YGaN2 [P3m1], +1.2% biaxial strain in the (0001) plane
functional: DFT (r2SCAN)
remark: doubtful: it includes the strain energy of another functional's geometry
energy relative to the unstrained structure: 0.954 meV/atom

InPt5As [P4/mmm]
functional: DFT-PBE
lattice constant a: 4.059 Å
c: 7.155 Å
crystallographic density D_x: 16.42 g/cm^3
average distance from each atom to its closest neighbor: 2.637 Å
measured: a = 3.998, c = 7.06 Å (powder XRD)

Zr3CN [R3c], +2% isotropic strain within the (10-10) plane
functional: DFT-PBEsol
density of states N(E) averaged over approximately E_F ± 0.2 eV: 0.742 states/eV per atom

VTe (vanadium monotelluride) [Cmcm]
functional: hybrid DFT (HSE06)
calculated energy gap: 0.35 eV

Al4PAs3 [Pmm2], +2.25% biaxial strain in the (001) plane
functional: HSE06@PBE
calculated E_g (direct): 1.875 eV

Fe2Mn [P-3m1], -1% isotropic strain within the (0001) plane
functional: DFT-PBEsol
remark: doubtful
energy relative to the unstrained structure: 3.407 meV/atom

Zn4S3Te [Cm], at 4 gigapascals
functional: DFT-PBE
lattice constant a: 14.48 Å
b: 3.908 Å
c: 6.734 Å
crystallographic density D_x: 4.773 g/cm^3
average distance from each atom to its closest neighbor: 2.358 Å

AlSc3N4 [Pmmm], +0.75% isotropic strain within the (100) plane
functional: MACE-MPA-0 (machine-learned potential)
volume per atom: 10.9 Å³ per atom

ZnCd3S3Se [R3m]
functional: DFT-PBEsol
minimum optical phonon frequency ω_min at the Γ point (imaginary modes negative): 49.10 cm⁻¹

NbHfTa4C2N4 [P3m1]
functional: DFT-PBE
crystallographic density D_x: 13.13 g/cm^3
average distance from each atom to its closest neighbor: 2.234 Å
lattice constant a: 3.009 Å
c: 17.34 Å
average of the 6 shortest interatomic distances from the Hf site: 2.317 Å

AlZnLa6C2 [P4/mmm], cell parameters taken from La6ZnInC2
functional: DFT-PBE
density of states N(E) averaged over approximately E_F ± 0.2 eV: 1.054 states/eV per atom

SiO2 (silica) [P2_13], +2.4% uniaxial deformation along [110]
functional: DFT-PBEsol
crystallographic density D_x: 2.091 g/cm^3
average distance from each atom to its closest neighbor: 1.615 Å
minimum first-shell distance around O: 1.610 Å
longest O bond length in the first coordination shell: 1.620 Å
mean ε_trans: 0.450 %
measured: unstrained SiO2 (hexagonal): density = 2.65 g/cm³ (298 K)

AuCoMn2Ge2 [P-6m2]
functional: DFT (r2SCAN)
remark: not the ground state
magnetic moment: 1.41 μB per atom

AlInO3 [R3m]
functional: DFT-PBE
volume per atom: 11.2 Å³ per atom

fcc ruthenium
functional: DFT-PBE
elastic constant C44: 249.5 GPa
Hill-averaged Poisson ratio: 0.245
polycrystalline longitudinal sound velocity: 6.794 km s⁻¹
isotropic aggregate V_S: 3.946 km s⁻¹
Debye temperature from elastic wave velocities: 543.1 K
measured: Ru (P63/mmc): Debye temperature = 600 K (0 K); Ru (hcp, P63/mmc): Poisson's ratio = 0.25, longitudinal speed of sound = 6530 m/s (293 K), transverse speed of sound = 3740 m/s

monoclinic InGaO3 [C2/m], -1.5% uniaxial strain along [010], other dimensions held
functional: HSE06@PBE
calculated E_g (direct): 3.577 eV
measured: unstrained InGaO3 (β-Ga2O3 type, C2/m): band gap = 3.3 eV (approximate)